First-principles data

MgZn5S5Se (R3m) by hybrid DFT (HSE06) -> theoretical largest eigenvalue gap in the neighborhood of the Fermi level 2.716 eV, theoretical energy gap between occupied and unoccupied states 2.716 eV
KRhO2 (R-3m) by vdW-DF2 -> theoretical largest eigenvalue gap in the neighborhood of the Fermi level 1.269 eV, theoretical energy gap between occupied and unoccupied states 1.269 eV
wolframite-type magnesium tungsten oxide, rhenium at the magnesium position, 1-in-4 replacement by vdW-DF-cx -> theoretical largest eigenvalue gap in the neighborhood of the Fermi level 2.229 eV, theoretical energy gap between occupied and unoccupied states 0.000 eV; vs observed: undoped MgWO4 (wolframite, monoclinic, P2/c): band gap 4.06 eV
InGaAl2N4 (I-42m), Sn substituting for Al, 1 in 8 by hybrid DFT (HSE06) -> theoretical largest eigenvalue gap in the neighborhood of the Fermi level 2.576 eV, theoretical energy gap between occupied and unoccupied states 0.000 eV
Sc4C3 (I-43d) by M06-SX -> theoretical largest eigenvalue gap in the neighborhood of the Fermi level 1.278 eV, theoretical energy gap between occupied and unoccupied states 1.278 eV
CsYCdBr6 (P312), neutral lithium interstitial, 27-atom supercell by hybrid DFT (HSE06) (remark: doubtful: the cell's symmetry or starting geometry may have kept it from a lower structure) -> theoretical largest eigenvalue gap in the neighborhood of the Fermi level 4.456 eV, theoretical energy gap between occupied and unoccupied states 0.000 eV
Sr2ZnNSb (P2_1/m) by PBEsol0 -> theoretical largest eigenvalue gap in the neighborhood of the Fermi level 1.641 eV, theoretical energy gap between occupied and unoccupied states 1.641 eV
YSeO3F (P2_1/c), gallium at the selenium position, 1-in-4 replacement by hybrid DFT (HSE06) -> theoretical largest eigenvalue gap in the neighborhood of the Fermi level 4.184 eV, theoretical energy gap between occupied and unoccupied states 1.466 eV, total spin magnetic moment of the cell 1 μB, max. atomic spin moment ms 0.286 μB
TiGeO4 (Pmc21), neutral O vacancy (next to 2 Ge and 1 Ti), 24-atom cell by CAM-B3LYP -> theoretical largest eigenvalue gap in the neighborhood of the Fermi level 6.174 eV, theoretical energy gap between occupied and unoccupied states 6.174 eV
Ba2LaRuO6 (P-1), neutral O vacancy (site 2 of 3), 30-atom cell by hybrid DFT (HSE06) (remark: not the ground state; doubtful) -> theoretical largest eigenvalue gap in the neighborhood of the Fermi level 0.760 eV
MgSiO3 post-perovskite (Cmcm), Ca substituting for Mg, 1 in 12 by HISS -> theoretical largest eigenvalue gap in the neighborhood of the Fermi level 8.295 eV, theoretical energy gap between occupied and unoccupied states 8.295 eV; vs observed: undoped MgSiO3 (enstatite, Pbca): band gap 8.8 eV (300 K, normal-incidence specular reflectance)
Rb2SiAs2 (Ibam), neutral interstitial silicon, 30-atom supercell by AM05 -> theoretical largest eigenvalue gap in the neighborhood of the Fermi level 0.958 eV, theoretical energy gap between occupied and unoccupied states 0.958 eV